First-principles data

compound & space group & case & method & remark & result & observed \\
\hline
VAlO3 & R3c & spins ferromagnetic & PBE & - & density of electronic states g(E) within roughly 0.2 eV on either side of the Fermi level 0.675 states/eV per atom; spin polarization near the Fermi level 100 %; highest spin magnetic moment among all atomic sites 1.531 μB & - \\
indium gallium aluminum oxide (In2GaAlO6) & R3 & - & HSE06 & - & calculated Eg (direct) 3.656 eV & - \\
KCs3BrICl2 & P4/mmm & - & PBEsol & - & volume 44.4 A^3/atom & - \\
Ti4AlN3 MAX phase & - & -3% uniaxial strain along [0001] & PET-MAD-S 1.6+D3(BJ) (machine-learned potential) & - & volume 10.9 A^3/atom & unstrained Ti4AlN3 (P63/mmc): volume = 11.33 Å³/atom (diffraction) \\
In7P6As & R3m & - & PET-OMat-S (machine-learned potential) & - & stiffness matrix element C44 26.18 GPa; isotropic Poisson ratio (VRH) 0.275; Vickers hardness predicted by an empirical model 4.525 GPa; polycrystalline longitudinal sound velocity 4.537 km s⁻¹; transverse elastic wave velocity in the polycrystal 2.526 km s⁻¹; θD from elastic constants 279.6 K & - \\
ZrMo2O8 (zirconium molybdate) & - & 2D slab, +0.5% biaxial strain in its plane & r²SCAN & - & electron affinity χ 5.48 eV & - \\
ordered SnS0.6Se1.4 & Cm & +0.8% biaxial strain in the (010) plane & PBE+D3(BJ) & doubtful & hole eff. mass (directional harmonic avg.) 0.778 m_0 & - \\
Zr4AgCu intermetallic & C2/m & +1.5% biaxial strain in the (010) plane & PBEsol & - & density of electronic states g(E) within roughly 0.2 eV on either side of the Fermi level 0.689 states/eV per atom; strain energy 4.716 meV atom⁻¹; mean in-plane normal stress in the tension-positive convention 2.623 GPa & - \\